Q: What does MACE-MPA-0 (machine-learned potential) give for Ca4CdO5 (Immm, no. 71)?
A: The volume is 14.0 Å³ per atom.

Q: What does PBE+D4 give for LiH (Fm-3m)?
A: The volume is 7.9 Å³ per atom.
In the lab, it shows a volume of 8.16 Å³/atom (diffraction).

Q: What does PBE give for MgZn2O3 (Cmc2_1, no. 36)?
A: The volume is 12.3 Å³ per atom.

Task: estimate the PBEsol+U result for TaVNb2O10 (P1, no. 1).
Answer: volume 13.4 Å³ per atom

Q: What does PET-OMat-S (machine-learned potential) give for ordered In1.5Ga0.5NAs (Pm, no. 6)?
A: The volume is 20.7 Å³ per atom.

Q: What does PBE give for ZnCdHfGeO6 (R3)?
A: The volume is 11.4 Å³ per atom.

Q: What does PET-OMAD-S (machine-learned potential) give for InI (Cmcm, no. 63)?
A: The volume is 34.5 Å³ per atom.
In experiments on InI (Cmcm), the volume is 37.20 Å³/atom (diffraction).

Q: What does PBE give for ordered Li2S0.5Se0.5 (R-3m, no. 166)?
A: The volume is 16.9 Å³ per atom.

Task: estimate the PBE result for HfTiSi2 (P21/m).
Answer: volume 16.1 Å³ per atom

Task: estimate the PET-OMAD-S (machine-learned potential) result for orthorhombic PtGe.
Answer: volume 16.1 Å³ per atom
Experiment gives it a volume of 16.08 Å³/atom (diffraction).

Q: What does SevenNet-l3i5 (machine-learned potential) give for NaCl-type NaBr?
A: The volume is 27.5 Å³ per atom.
Experiment gives it a volume of 26.65 Å³/atom (305 K, diffraction).

Q: What does GFN1-xTB (tight binding) give for Sn2PbSi2Ge5 (C2, no. 5)?
A: The volume is 26.4 Å³ per atom.

Task: estimate the PBEsol result for Mn2CoNiP2 (Pmn21).
Answer: volume 10.9 Å³ per atom

Task: estimate the r²SCAN result for K4ZnP2 (R-3m, no. 166).
Answer: volume 34.2 Å³ per atom
Experiment gives it a volume of 34.53 Å³/atom (diffraction).

Task: estimate the PBEsol result for ZrTiGe2O8 (Immm).
Answer: volume 10.5 Å³ per atom

Q: What does SevenNet-l3i5 (machine-learned potential) give for Pb2HfSnO6 (Pmm2, no. 25)?
A: The volume is 14.4 Å³ per atom.

Q: What does MACE-MPA-0 (machine-learned potential) give for BaSnO3 (I4/mcm, no. 140)?
A: The volume is 14.6 Å³ per atom.
In experiments on BaSnO3 (Pm-3m), the volume is 13.87 Å³/atom (diffraction).

Task: estimate the PBE result for Zn3SSe2 (P6_3mc, no. 186).
Answer: volume 22.4 Å³ per atom

Task: estimate the PBEsol result for Te (P4/mmm).
Answer: volume 31.3 Å³ per atom
Experimentally, Te (P3221) has a volume of 33.77 Å³/atom (diffraction).

Task: estimate the SevenNet-l3i5 (machine-learned potential) result for Fe2AlO4 spinel (Fd-3m).
Answer: volume 10.5 Å³ per atom

Q: What does Stillinger-Weber (force field) give for ordered Zn0.75Cd0.25Se0.5S0.5 (Pm, no. 6)?
A: The volume is 22.5 Å³ per atom.

Task: estimate the r2SCAN+D3(BJ) result for In5GaSe6 (Cm).
Answer: volume 28.7 Å³ per atom

Q: What does PBE+D3(BJ) give for ordered W0.5Mo0.5Se1.75Te0.25 (Pm, no. 6)?
A: The volume is 20.3 Å³ per atom.

Q: What does PET-OMAD-S (machine-learned potential) give for ordered Ga0.5Al0.5N (P3m1, no. 156)?
A: The volume is 10.9 Å³ per atom.

Q: What does PBEsol give for zinc blende CdSe (F-43m, no. 216)?
A: The volume is 28.0 Å³ per atom.
Measurements on CdSe (P63mc) find a volume of 28.05 Å³/atom (diffraction).

Task: estimate the r²SCAN result for ordered Sn0.375Si0.125Ge0.5 (P-43m, no. 215).
Answer: volume 26.7 Å³ per atom

Task: estimate the PBEsol result for ordered NaO3I0.5Br0.5 (P2_1, no. 4).
Answer: volume 15.3 Å³ per atom

Task: estimate the PBE result for HfZrSn2O8 (I-4).
Answer: volume 11.7 Å³ per atom

Q: What does SevenNet-l3i5 (machine-learned potential) give for HfMo (Cmmm)?
A: The volume is 18.5 Å³ per atom.

Task: estimate the LDA result for Hf4ZnSn (C2/m, no. 12).
Answer: volume 19.4 Å³ per atom

Q: What does PBEsol give for ilmenite-type CoTiO3?
A: The volume is 9.9 Å³ per atom.
When it is measured, the volume is 10.27 Å³/atom (diffraction).

Task: estimate the PET-OMAD-S (machine-learned potential) result for SiGe2N4 (Imma, no. 74).
Answer: volume 9.4 Å³ per atom